According to GGA-PBEsol, Cs2AgBiBr6 in Fm-3m (at 6 GPa) (remark: without LO-TO splitting) has a maximum zone-center phonon frequency (no LO-TO splitting) of 230 1/cm. When Cs2AgBiBr6 (Fm-3m) at ambient pressure is measured, the highest zone-centre phonon is 175 cm⁻¹ (single crystal, Raman spectroscopy at 532 nm).

According to SCAN0, Cs2MoOI5 in I4mm (remark: not the ground state) has a net magnetic moment μ of 0.11 μB/atom.

At the r²SCAN level, WRu2VC4 in Pmm2 shows a ρ of 10.39 g/cm^3, a nearest-neighbor distance averaged over all atoms of 2.118 Å, a unit-cell parameter a of 2.826 Å, a lattice constant b of 5.492 Å, a lattice constant c of 4.992 Å and an average nearest-neighbor distance at the 6-coordinate Ru site of 2.170 Å.

At the PET-OMAD-S (machine-learned potential) level, YRhAu2 in P4/mmm shows a wavenumber of the lowest-lying optical phonon at the Brillouin zone centre (negative if imaginary) of 100.1 1/cm.

At the AM05 level, SnSi2Ge3 in P3m1 (-0.5% biaxial strain in the (0001) plane) shows a volume of 23.7 Å³/atom.

At the LDA level, Sr2Ni2Ru2Si3Ge in C2 (+1.5% biaxial strain in the (001) plane) shows a density of states within about 0.2 eV of the Fermi energy of 0.428 states/eV per atom.

At the LDA level, Ba2HfZrO6 in P4/mmm shows a computed bandgap of 3.18 eV.

According to HSE12, CuSnBi in F-43m (at 4.5 GPa) has a volume of 22.9 Å³/atom.

According to SevenNet-l3i5 (machine-learned potential), CaCoSn in P4/nmm has an elastic stiffness coefficient c44 of 9.66 GPa, a ν_VRH of 0.351, a polycrystalline longitudinal sound velocity of 3.626 km/s, a polycrystalline transverse sound velocity of 1.737 km/s and a Debye characteristic temperature from elastic data of 204.7 K.

At the GGA-PBEsol level, Ti5Ir in P4/mmm shows an elastic stiffness coefficient c33 of 162.5 GPa, an elastic stiffness coefficient c44 of 85.01 GPa, an isotropically averaged Drude plasma energy of 4.390 eV, an ωp (basal plane) of 5.065 eV, an intraband plasma frequency ωp (E ∥ c) of 2.551 eV and a direction-averaged ρλ of 8.296 10⁻¹⁶ Ω m².

At the HSE06+BSE level, ilmenite-type MgGeO3 in R-3 (-0.5% uniaxial strain along [0001]) shows a refractive index n at 589 nm with electron-hole interaction of 1.907. As measured, unstrained MgGeO3 (phase not stated) has a refractive index of 1.755 (at 589 nm, middle principal value).

At the PET-OMat-S (machine-learned potential) level, RuAu3 in Pm-3m shows a Voigt–Reuss–Hill shear modulus of 23.63 GPa, an isotropic Young's modulus in the Voigt–Reuss–Hill (VRH) scheme of 67.18 GPa, an elastic stiffness coefficient c11 of 156.0 GPa, an elastic stiffness coefficient c12 of 135.6 GPa, an elastic stiffness coefficient c44 of 41.09 GPa and a ν_VRH of 0.421.

According to r²SCAN, Cs2Rb2NaLi3S4 in Fmm2 has a static relative permittivity of 9.0.

At the optB88-vdW level, CuZnBi in Cmcm shows a density of states within about 0.2 eV of the Fermi energy of 0.283 states/eV per atom.

At the MACE-MPA-0 (machine-learned potential) level, BaAl2Se4 in I4/m (on the lattice of BaFe2Se4) shows a wavenumber of the lowest-lying optical phonon at the Brillouin zone centre (negative if imaginary) of 51.82 1/cm.

According to HSE12s, EuIrGe2 in R-3m (remark: doubtful: it relaxed to a cell whose proportions differ from the given one's by over 8%) has a wavenumber of the lowest-lying optical phonon at the Brillouin zone centre (negative if imaginary) of -56.45 1/cm.